Formula  Space group  Case  Method  Theoretical energy band gap [eV]  experimental value
Cd2RhV5  P-4m2  on the lattice of V5RhGa2  r2SCAN  0.0  -
FeC4O4  Ibam  +2% uniaxial strain along [100]  optB88-vdW  2.1  -
BiC3N6Y  Cm  -  DD-PBE0  3.0  -
GeNi5  C2/m  +2% biaxial strain in the (100) plane  vdW-DF2  0.0  -
Mg2Rh4Si3SnY2  P-1  P-1 order with 42% unlike pairs  r²SCAN+SOC  0.0  -
AuCu4In3Ni4  P3m1  at 3 GPa  HISS  0.0  -
In2Se2SnTe2  I-4m2  -  r2SCAN  0.0  -
LuN2Y  P-3m1  at 16 GPa  PBEsol  0.0  -
ZnCN2 (zinc cyanamide)  R-3m  +2% uniaxial strain along [1-100]  rev-vdW-DF2  1.9  unstrained ZnCN2 (I-42d): band gap = 4.32 eV (indirect gap)
Pt2Ni3TiAl6  Amm2  +2.25% uniaxial strain along [100], other dimensions held  rMS-RPBEl  0.0  -
H2OSe  Pca21  at 1.5 GPa  MS2  2.5  -
Al3AsGaN3  P3m1  -  HSE06  0.0  -
Au2CdLaZn2  P-3m1  -  HSE06  0.0  -
C5H5NS3  P-1  -  HISS  2.5  -
CO2 (carbon dioxide)  Pa-3  at 2 GPa  r²SCAN+D3(BJ)  7.7  -
C16H10HgN4O2  P-1  at 1.5 GPa  LDA  1.6  -